DFT results

compound & space group & system & functional & result & observed \\
\hline
beta-Si$_{3}$N$_{4}$ & - & -1.2% uniaxial deformation along [1$\bar{1}$00] & GGA-PBEsol & unit-cell parameter a 7.569 Å; c-axis lattice parameter 2.916 Å; density ρ 3.194 g/cc; mean nearest-neighbor separation 1.733 Å; min. Si–1NN distance 1.727 Å; longest Si–neighbour distance in the first coordination sphere 1.741 Å & unstrained Si3N4 (hexagonal, P63/m): a = 7.608, c = 2.911 Å (298 K, hexagonal form with the shorter c axis); unstrained Si3N4 (β, P63/m): density 3200 kg/m³ \\
BiSb$_{3}$Se$_{3}$Te$_{3}$ & R3m, no. 160 & pressurized to 3 GPa & r²SCAN+D3(BJ) & unit-cell parameter a 4.116 Å; c-axis lattice parameter 57.70 Å; density ρ 7.026 g/cc; mean nearest-neighbor separation 2.926 Å; min. Se–1NN distance 2.796 Å; longest Se–neighbour distance in the first coordination sphere 3.040 Å & - \\
ordered Ta$_{0.4}$Nb$_{0.6}$N & R$\bar{3}$m, no. 166 & - & GGA-PBE & unit-cell parameter a 3.128 Å; c-axis lattice parameter 38.25 Å; density ρ 10.92 g/cc; mean nearest-neighbor separation 2.200 Å; min. Nb–1NN distance 2.219 Å; longest Nb–neighbour distance in the first coordination sphere 2.240 Å & - \\
ScCuCr$_{2}$S$_{4}$ & P4/mmm, no. 123 & - & GGA-PBE & unit-cell parameter a 4.448 Å; c-axis lattice parameter 6.711 Å; density ρ 4.262 g/cc; mean nearest-neighbor separation 2.340 Å & - \\
MgMnSb$_{2}$ & P4/nmm, no. 129 & - & GGA-PBEsol & unit-cell parameter a 4.217 Å; c-axis lattice parameter 9.716 Å; density ρ 6.205 g/cc; mean nearest-neighbor separation 2.839 Å & - \\
MgZrBi$_{2}$ & R$\bar{3}$m, no. 166 & -1% uniaxial deformation along [0001] & GGA-PBEsol & unit-cell parameter a 4.148 Å; c-axis lattice parameter 21.55 Å; density ρ 8.277 g/cc; mean nearest-neighbor separation 2.990 Å; min. Mg–1NN distance 2.999 Å; longest Mg–neighbour distance in the first coordination sphere 2.999 Å & - \\
InAlO3 & P63/mmc & +0.5% biaxial strain in the (0001) plane & GGA-PBEsol & unit-cell parameter a 3.272 Å; c-axis lattice parameter 11.85 Å; density ρ 5.735 g/cc; mean nearest-neighbor separation 1.941 Å; min. In–1NN distance 2.178 Å; longest In–neighbour distance in the first coordination sphere 2.178 Å & - \\
Tl2Ge2Cl3Br3 & P-4m2 & at 0.5 GPa & GGA-PBEsol & unit-cell parameter a 5.230 Å; c-axis lattice parameter 10.47 Å; density ρ 5.220 g/cc; mean nearest-neighbor separation 2.806 Å; min. Cl–1NN distance 2.524 Å; longest Cl–neighbour distance in the first coordination sphere 2.615 Å & - \\
CsLaMoO$_{5}$ & P4/nmm, no. 129 & pressurized to 6 GPa & GGA-PBEsol & unit-cell parameter a 5.755 Å; c-axis lattice parameter 7.841 Å; density ρ 5.725 g/cc; mean nearest-neighbor separation 2.043 Å; min. Mo–1NN distance 1.746 Å; longest Mo–neighbour distance in the first coordination sphere 1.876 Å & - \\
Sc$_{6}$Co$_{2}$In & Immm, no. 71 & - & GGA-PBE & unit-cell parameter a 8.839 Å; b 8.885 Å; c-axis lattice parameter 9.348 Å & - \\
CuInF4 & C2/m & -1.6% biaxial strain in the (001) plane & GGA-PBEsol & unit-cell parameter a 6.797 Å; c-axis lattice parameter 3.377 Å; density ρ 5.118 g/cc; mean nearest-neighbor separation 2.056 Å; min. In–1NN distance 2.073 Å; longest In–neighbour distance in the first coordination sphere 2.156 Å & - \\
ScRuFe$_{2}$O$_{6}$ & R3, no. 146 & - & GGA-PBEsol & unit-cell parameter a 5.043 Å; c-axis lattice parameter 14.12 Å; density ρ 5.667 g/cc; mean nearest-neighbor separation 1.950 Å; min. O–1NN distance 1.903 Å; longest O–neighbour distance in the first coordination sphere 2.167 Å & - \\
ordered ZnS$_{0.5}$Se$_{0.5}$ & P3m1, no. 156 & (0001) in-plane biaxial strain of +2% & GGA-PBEsol & unit-cell parameter a 3.963 Å; c-axis lattice parameter 18.85 Å; density ρ 4.698 g/cc; mean nearest-neighbor separation 2.372 Å; min. Zn–1NN distance 2.322 Å; longest Zn–neighbour distance in the first coordination sphere 2.453 Å & - \\
ordered Ge$_{0.5}$Si$_{0.5}$O$_{2}$ & Cmmm, no. 65 & +3% uniaxial deformation along [010] & GGA-PBEsol & unit-cell parameter a 6.083 Å; b 6.313 Å; c-axis lattice parameter 2.764 Å; density ρ 5.155 g/cc; mean nearest-neighbor separation 1.814 Å; min. Si–1NN distance 1.804 Å & - \\
LuNbSe4 & P-6m2 & -1% biaxial strain in the (0001) plane & PBE+D3(BJ) & unit-cell parameter a 3.492 Å; c-axis lattice parameter 13.07 Å; density ρ 7.024 g/cc; mean nearest-neighbor separation 2.689 Å; min. Nb–1NN distance 2.613 Å; longest Nb–neighbour distance in the first coordination sphere 2.613 Å & - \\
LaMnO$_{3}$ & Pnma, no. 62 & - & PBE+U & unit-cell parameter a 5.891 Å; b 7.764 Å; c-axis lattice parameter 5.574 Å & a = 5.748, b = 7.692, c = 5.535 Å (diffraction, on the paper's own axes) \\